Lattice constant a: theory against experiment

La3InC (Pm-3m): calculated: DFT (PBE) 5.243 Å; DFT (PBEsol) 5.166 Å; DFT (r2SCAN) 5.255 Å | expt.: 5.197 Å
MgLaAg (P-62m): calculated: DFT (r2SCAN) 7.854 Å | expt.: 7.853 Å (ZrNiAl type); 7.888 Å (ZrNiAl type)
CeHg (Pm-3m): calculated: DFT (PBEsol) 3.746 Å | expt.: 3.808 Å (B2)
YAuSn (P63mc): calculated: DFT (PBE) 4.705 Å; DFT (r2SCAN) 4.669 Å; DFT (PBEsol) 4.641 Å | expt.: 4.636 Å (diffraction)